formula & symmetry & theory & volume [A^3/atom] & expt. \\
\hline
Y$_{6}$Rh$_{2}$Ag & Immm, orthorhombic & DFT-r2SCAN & 25.7 & - \\
NiAuAs$_{4}$ & P2$_{1}$/c, monoclinic & DFT-r2SCAN & 17.9 & - \\
Sr$_{2}$MgPt$_{2}$In$_{3}$ & Cm, monoclinic & DFT-r2SCAN & 24.5 & - \\
SrPt$_{5}$Si$_{2}$ & Immm, orthorhombic & DFT-r2SCAN & 17.1 & - \\
Sc$_{6}$Ir$_{5}$Al & Immm, orthorhombic & DFT-r2SCAN & 16.9 & - \\
Ag$_{3}$Au$_{3}$Al$_{2}$ & Pmmm, orthorhombic & DFT-r2SCAN & 16.8 & - \\
IrCuZn2 & Pmmn & DFT-r2SCAN & 13.1 & - \\
ThCu$_{6}$ & Pnma, orthorhombic & DFT-r2SCAN & 14.6 & volume = 14.87 Å³/atom (diffraction) \\
Ba$_{5}$In$_{4}$Po$_{4}$S$_{7}$ & Imm2, orthorhombic & r2SCAN+rVV10 & 32.4 & - \\
Tl2Lu3Cu5S8 & Cm & DFT-r2SCAN & 19.6 & - \\
C$_{28}$H$_{28}$Cl$_{6}$Fe$_{2}$N$_{4}$O$_{2}$S$_{2}$ & P$\bar{1}$, triclinic & r2SCAN+rVV10 & 11.0 & - \\
KLiNpCl$_{5}$ & C2/c, monoclinic & r2SCAN+rVV10 & 29.3 & - \\
Zr$_{2}$V$_{17}$ & R$\bar{3}$m, rhombohedral & DFT-r2SCAN & 14.8 & - \\
BaCu$_{6}$P$_{2}$ & P4/mmm, tetragonal & DFT-r2SCAN & 16.0 & - \\
CuZn$_{2}$SbSe$_{4}$ & I$\bar{4}$2m, tetragonal & r2SCAN+rVV10 & 24.6 & - \\
SrMg$_{5}$Ge$_{3}$ & Cmcm, orthorhombic & DFT-r2SCAN & 23.0 & - \\
HfCu2Ga3 & Cmmm & DFT-r2SCAN & 14.9 & - \\
SeS2 & P1 & r2SCAN+rVV10 & 28.2 & - \\
Ra$_{2}$Te$_{3}$ & P$\bar{1}$, triclinic & r2SCAN+rVV10 & 44.4 & - \\
Y$_{8}$CAs$_{3}$S$_{3}$ & R$\bar{3}$m, rhombohedral & DFT-r2SCAN & 23.6 & - \\
Ag3(PO4)2 & P1 & DFT-r2SCAN & 14.6 & - \\
Zr$_{6}$AlO & R$\bar{3}$, rhombohedral & DFT-r2SCAN & 19.8 & - \\
Tl$_{3}$BiPo & P2$_{1}$/m, monoclinic & r2SCAN+rVV10 & 34.5 & - \\
Y2CuFeO6 & P21/c & r2SCAN+U & 11.0 & - \\